DFT results

B2 MgAg, +3% (001) biaxial strain, out-of-plane dimension fixed / PBE / nearest-neighbor distance averaged over all atoms 2.945 Å / distance from magnesium to the closest atom in its first coordination shell 2.945 Å / d_max from Mg to its first coordination shell 2.945 Å
Ti2Fe4SnC (space group P4/mmm) / r2SCAN / N(E_F) 0.097 states/eV per atom
TaSbO5 (space group I4mm), external pressure of 4 GPa / PBEsol (remark: doubtful) / harmonic mean of the directional hole effective masses 1.440 m_e
MnZn4Se5 (space group R3m) / PBE / largest atomic spin magnetic moment 4.155 Bohr magnetons / harmonic mean of the directional hole effective masses 0.328 m_e
InGa4AlN6 (space group P3m1), -1% axial strain in the [0001] direction / PET-MAD-S 1.6 (machine-learned potential) / average volume per atom 11.8 Å³/atom
ZrCl3 (space group P63/mcm), -2% biaxial strain in the (11-20) plane / PBE+D3(BJ) / out-of-plane strain normal to (11-20) 1.007 %
K3NaTe2O6 (space group P-3), biaxially strained by -3.6% in the (0001) plane / MACE-MPA-0 (machine-learned potential) / E(ε) − E(0) 13.05 meV/atom / direction-averaged in-plane stress σ_ip (positive for tension) -3.201 GPa
GaB3N2As2 (space group P3m1) / SCAN / electronic DOS in a window of about ±0.2 eV centered on the Fermi energy 0.126 states/eV per atom
CoNi2Si6 (space group I4/mmm), external pressure of 3 GPa / PBEsol / relative change in volume ΔV/V_0 -1.644 %
calcite-type GaBO3 (space group R-3c), biaxially strained by +1% in the (10-10) plane / LDA (remark: doubtful) / harmonic mean of the directional hole effective masses 1.429 m_e
SrCaRu2O6 (space group Amm2) / PBEsol (remark: doubtful: the k-mesh, or the interpolation on it, may be too coarse) / electronic DOS in a window of about ±0.2 eV centered on the Fermi energy 0.681 states/eV per atom / DOS spin polarization near E_F 0.38 % / largest atomic spin magnetic moment 0.044 Bohr magnetons
Mg3ZnS2Se2 (space group I4/mmm), +2.25% uniaxial strain along [100] / r2SCAN / harmonic mean of the directional hole effective masses 0.451 m_e
AlNbO4 (space group Cmmm) / PBE / bulk modulus 202 GPa
zinc-blende CdTe (space group F-43m), -1% uniaxial strain along [001] / GW (G₀W₀@PBE) / calculated direct band gap 1.245 eV; vs observed: unstrained CdTe (F-43m): band gap 1.45 eV (298 K)
ZrSnS2Se2 (space group Pm), +1.2% biaxial strain in the (100) plane / PBE+D3(BJ) / a-axis length 5.866 Å / cell parameter along the b axis 3.722 Å / unit-cell parameter c 6.652 Å / crystallographic density D_x 4.940 g/cm3 / nearest-neighbor distance averaged over all atoms 2.590 Å / distance from selenium to the closest atom in its first coordination shell 2.673 Å
γ-Co2SiO4, biaxially strained by +1.5% in the (001) plane / PBE / crystallographic density D_x 5.044 g/cm3 / nearest-neighbor distance averaged over all atoms 1.785 Å / distance from silicon to the closest atom in its first coordination shell 1.667 Å / d_max from Si to its first coordination shell 1.667 Å; vs observed: unstrained Co2SiO4 (spinel, Fd-3m): density 5.17 g/cm³
Mn2Rh3Ni3 (space group P-4m2) / MACE-MPA-0 (machine-learned potential) / ΔE_f -0.13 eV/atom
TiSi (space group Cmmm), +2% biaxial strain in the (100) plane / PBEsol / electronic DOS in a window of about ±0.2 eV centered on the Fermi energy 0.576 states/eV per atom / direction-averaged in-plane stress σ_ip (positive for tension) 3.808 GPa
GaAl2N3 (space group P3m1), biaxially strained by +1.5% in the (10-10) plane / PBE+D3(BJ) (remark: doubtful) / harmonic mean of the directional hole effective masses 0.559 m_e
In2BSb3 (space group P-3m1) / PET-OMat-S (machine-learned potential) / ΔE_f 0.37 eV/atom
FeSO4 (space group Pnma), +1% uniaxial strain along [001] / PBEsol / net magnetization 0.67 μB/atom
NbCrMo (space group P3m1) / PBE / electronic DOS in a window of about ±0.2 eV centered on the Fermi energy 0.600 states/eV per atom / avg. Fermi velocity v_F 6.412 10⁵ m/s
SnSe (space group Pnma) / PBEsol / crystallographic density D_x 6.389 g/cm3 / nearest-neighbor distance averaged over all atoms 2.766 Å / a-axis length 8.168 Å / cell parameter along the b axis 4.130 Å / unit-cell parameter c 6.092 Å / ⟨d⟩ from the Sn site to its 8 NNs 3.153 Å; vs observed: density 6.18 g/cm³ (theoretical (fully dense) density), a = 11.48 Å (orthorhombic Pnma, Pnma setting, powder X-ray diffraction, on the paper's own axes)
TaNb7C4N4 (space group C2), biaxially strained by +2.4% in the (001) plane / r2SCAN+rVV10 / electronic DOS in a window of about ±0.4 eV centered on the Fermi energy 0.535 states/eV per atom